First-principles data

1. rock-salt HfN (Fm-3m): PBE atomic volume 12 Å3/atom [expt.: volume = 11.53 Å³/atom (diffraction)]
2. D022 TiAl3: PBEsol atomic volume 16 Å3/atom